Q: What does WC give for Sb4O4SeTe [C2/m] (remark: doubtful: it includes the strain energy of another functional's geometry)?
A: The ΔE_f is -0.85 eV atom⁻¹.

Q: What does GGA-PBE give for Cs₂O₆BrCl [Cm]?
A: The ΔE_f is -0.80 eV atom⁻¹.

Task: estimate the r2SCAN+D3(BJ) result for MoReS2Se2 [P-6m2].
Answer: ΔE_f -0.58 eV atom⁻¹

Task: estimate the r2SCAN+D3(BJ) result for ordered WS₁.₅Se₀.₅ [P-3m1] (P-3m1 atomic arrangement with 5% mixed pairs).
Answer: ΔE_f -0.88 eV atom⁻¹

Task: estimate the PET-MAD-S 1.6 (machine-learned potential) result for Ba2Li2CS [P-6m2].
Answer: ΔE_f -0.53 eV atom⁻¹

Q: What does PBE+D3 give for Mg₃P₂ [Pn-3m]?
A: The ΔE_f is -0.53 eV atom⁻¹.
Experimentally, Mg3P2 (Ia-3) has a formation enthalpy of -464.42 kJ/mol (298 K).

Q: What does GGA-PBE give for pyrophanite (MnTiO3) [R-3]?
A: The ΔE_f is -2.44 eV atom⁻¹.
As measured, it has a formation enthalpy of -1355.6 kJ/mol (298 K).

Q: What does PET-MAD-S 1.6 (machine-learned potential) give for AuNa₃I₄ [R-3m]?
A: The ΔE_f is -1.15 eV atom⁻¹.

Task: estimate the GGA-PBEsol result for HgMn₂Ge [Pmmm] (remark: doubtful: it includes the strain energy of another functional's geometry).
Answer: ΔE_f 0.20 eV atom⁻¹

Task: estimate the MACE-MPA-0 (machine-learned potential) result for CuTi [P6₃/mmc].
Answer: ΔE_f 0.33 eV atom⁻¹
In the lab, CuTi (P4/nmm) shows a formation enthalpy of -19.2 kJ/mol (powder, high-temperature calorimetry).

Q: What does DFT-LDA give for Hf₅Sr [P2/m] (remark: doubtful: it includes the strain energy of another functional's geometry)?
A: The ΔE_f is 0.38 eV atom⁻¹.

Task: estimate the WC result for Mg₂SiO₄ [Fd-3m].
Answer: ΔE_f -2.86 eV atom⁻¹
Experiment gives Mg2SiO4 (Fd-3m) a formation enthalpy of -2127 kJ/mol (ringwoodite, 298 K).

Task: estimate the GGA-PBE result for CoNi2Si6 [P-3m1] (remark: doubtful: it includes the strain energy of another functional's geometry).
Answer: ΔE_f -0.37 eV atom⁻¹

Task: estimate the RPBE result for NbN [P6₃mc] (remark: doubtful: it includes the strain energy of another functional's geometry).
Answer: ΔE_f -0.63 eV atom⁻¹
In the lab, NbN (hexagonal) shows a formation enthalpy of -56.8 kcal/mol.

Q: What does PET-OMat-S (machine-learned potential) give for Mg3HgS2Se2 [Pmm2]?
A: The ΔE_f is -1.03 eV atom⁻¹.

Q: What does MACE-MPA-0 (machine-learned potential) give for CrSe₂ [Fd-3m] (remark: doubtful: it includes the strain energy of another functional's geometry)?
A: The ΔE_f is -0.43 eV atom⁻¹.